{"formula": "rock salt TaC", "xc": "DFT (PBEsol)", "mean atomic volume [Å^3/atom]": 11, "lab value": "volume 11.04 Å³/atom (diffraction)"}
{"formula": "CoCuBC", "sg": "Amm2, #38", "xc": "DFT-LDA", "mean atomic volume [Å^3/atom]": 8}
{"formula": "Al4AsN3", "sg": "Cm, #8", "xc": "r2SCAN meta-GGA", "lattice constant a [Å]": 12.17, "cell parameter along the b axis [Å]": 3.327, "lattice parameter c [Å]": 5.755, "calculated density [g/cm3]": 3.592, "average distance from each atom to its closest neighbor [Å]": 1.969, "β angle of the conventional unit cell [degrees]": 116.8}
{"formula": "ordered CsGeCl1.5Br1.5", "sg": "Cm, #8", "case": "+1.5% shear strain between [001] and [010]", "xc": "DFT-LDA", "average distance from each atom to its closest neighbor [Å]": 2.756, "shortest Cs–neighbor distance in the first coordination shell [Å]": 3.587, "largest Cs–ligand distance in the first coordination shell [Å]": 3.871}
{"formula": "ordered Sn0.5Ge0.5S0.25Se1.75", "sg": "Cm, #8", "case": "+3% uniaxial strain along [001]", "xc": "PBE+D3(BJ)", "mean atomic volume [Å^3/atom]": 24}
{"formula": "SrCaH4", "sg": "Pmn21", "xc": "HSE06 hybrid DFT", "theoretical E_g [eV]": 3.9}
{"formula": "ordered Sn0.25Ge0.75", "sg": "P-4m2, #115", "case": "+1% biaxial strain in the (100) plane", "xc": "PET-OMAD-S (machine-learned potential)", "remark": "without LO-TO splitting", "highest optical phonon frequency at Γ [cm^-1]": 253}
{"formula": "wurtzite MgTe", "sg": "P6_3mc, #186", "case": "-1.5% biaxial strain in the (10-10) plane", "xc": "GW (G₀W₀@PBEsol)", "theoretical E_g [eV]": 3.5, "lab value": "unstrained MgTe (β, wurtzite, P63mc): band gap 3.49 eV (direct)"}
{"formula": "Ba3ZrOsO7", "sg": "I4mm", "xc": "DFT (PBEsol)", "DOS near E_F (about ±0.4 eV) [states/eV per atom]": 0.289, "spin polarization near the Fermi level [%]": -0.31, "maximum spin magnetic moment on a single atom [μ_B]": 0.104}
{"formula": "CsGdMo2O8", "sg": "Pccm, #49", "xc": "PBE+U", "lattice constant a [Å]": 5.115, "cell parameter along the b axis [Å]": 9.736, "lattice parameter c [Å]": 8.291, "lab value": "a = 5.07, c = 8.05 Å (on the paper's own axes)"}
{"formula": "ZnS", "sg": "P6_3/mmc, #194", "xc": "DFT (PBE)", "theoretical E_g [eV]": 0.4, "lab value": "ZnS (β, F-43m): band gap 3.6 eV (0 K)"}
{"formula": "Co2Pt3PdNi2", "sg": "Pmm2", "case": "-3% biaxial strain in the (100) plane", "xc": "DFT (PBE)", "DOS near E_F (about ±0.2 eV) [states/eV per atom]": 1.451, "spin polarization near the Fermi level [%]": -66.63, "maximum spin magnetic moment on a single atom [μ_B]": 1.915, "strain-induced change in total energy [meV atom⁻¹]": 21.48, "mean biaxial stress (tension positive) [GPa]": -9.003}
{"formula": "defect chalcopyrite CdIn2Te4", "xc": "CHGNet 0.3.0 (machine-learned potential)", "mean atomic volume [Å^3/atom]": 39, "lab value": "volume 34.10 Å³/atom (diffraction)"}
{"formula": "tetragonal SrSnO3", "sg": "I4/mcm", "xc": "DFT (PBEsol)", "mean atomic volume [Å^3/atom]": 13, "lab value": "SrSnO3 (Pnma): volume 13.07 Å³/atom (diffraction)"}
{"formula": "ordered In0.5Ga0.5As0.75Sb0.25", "sg": "Pm, #6", "xc": "DFT (PBEsol)", "theoretical E_g [eV]": 0.0}
{"formula": "ordered Si0.5Ge0.5", "sg": "Ama2, #40", "xc": "HSE06@PBE", "theoretical minimum direct energy gap [eV]": 1.024}
{"formula": "ordered Ti0.25Zr0.75O2", "sg": "Pmmm, #47", "xc": "DFT (PBEsol)", "heat of formation [eV/atom]": -3.3}
{"formula": "SrAuSi3", "sg": "I4mm, #107", "case": "+1.5% biaxial strain in the (001) plane", "xc": "r2SCAN meta-GGA", "remark": "without LO-TO splitting", "highest optical phonon frequency at Γ [cm^-1]": 353}
{"formula": "Co2FeMg", "sg": "Fm-3m, #225", "xc": "r2SCAN meta-GGA", "net spin moment [μ_B/atom]": 1.3}
{"formula": "ordered Zn0.5Hg0.5Se0.5Te0.5", "sg": "Pmm2, #25", "case": "-0.5% biaxial strain in the (100) plane", "xc": "r2SCAN meta-GGA", "theoretical E_g [eV]": 0.1}
{"formula": "SnMoS3Se", "sg": "P3m1, #156", "xc": "PBE+D3(BJ)", "DOS near E_F (about ±0.2 eV) [states/eV per atom]": 0.290}
{"formula": "GeSi3O8", "sg": "Cmmm", "case": "+2.4% biaxial strain in the (001) plane, other dimensions held", "xc": "DFT (PBEsol)", "theoretical E_g [eV]": 3.4}
{"formula": "GdAu3Al7", "sg": "R-3c, #167", "xc": "PBE+U", "mean atomic volume [Å^3/atom]": 18, "lab value": "volume 17.76 Å³/atom (diffraction)"}
{"formula": "bcc W", "xc": "DFT (PBEsol)", "DOS near E_F (about ±0.2 eV) [states/eV per atom]": 0.460, "mean Fermi speed [10⁵ m/s]": 8.250}
{"formula": "BaAgCoF6", "sg": "Cc, #9", "xc": "PBE+U", "lattice constant a [Å]": 5.851, "cell parameter along the b axis [Å]": 10.19, "lattice parameter c [Å]": 10.56, "β angle of the conventional unit cell [degrees]": 90.00}
{"formula": "RuNiAl2", "sg": "Cmmm, #65", "xc": "r2SCAN meta-GGA", "DOS near E_F (about ±0.2 eV) [states/eV per atom]": 0.222}
{"formula": "ordered Sn0.25Ge0.75Se", "sg": "Cm, #8", "xc": "PET-OMat-S (machine-learned potential)", "remark": "doubtful: it includes the strain energy of another functional's geometry", "heat of formation [eV/atom]": -0.3}
{"formula": "HfZr2Ti3N6", "sg": "P3m1, #156", "case": "+0.5% biaxial strain in the (11-20) plane", "xc": "DFT (PBE)", "DOS near E_F (about ±0.4 eV) [states/eV per atom]": 0.388, "strain-induced change in total energy [meV atom⁻¹]": 0.815, "mean biaxial stress (tension positive) [GPa]": 2.537}
{"formula": "ZrSiC2", "sg": "Cm, #8", "case": "-1% uniaxial strain along [001]", "xc": "DFT (PBE)", "theoretical minimum direct energy gap [eV]": 0.281}
{"formula": "layered hexagonal ScN", "case": "-3% uniaxial strain along [0001], other dimensions held", "xc": "DFT (PBEsol)", "theoretical minimum direct energy gap [eV]": 1.039, "lab value": "unstrained ScN (rock-salt, Fm-3m): smallest direct gap 2.1 eV"}
{"formula": "CoAl2O4 spinel", "case": "on the lattice of CoNi2O4", "xc": "DFT (PBEsol)", "net spin moment [μ_B/atom]": 0.4}
{"formula": "RuIrO4", "sg": "Cmmm, #65", "xc": "r2SCAN meta-GGA", "remark": "doubtful", "shortest Ir–neighbor distance in the first coordination shell [Å]": 1.966}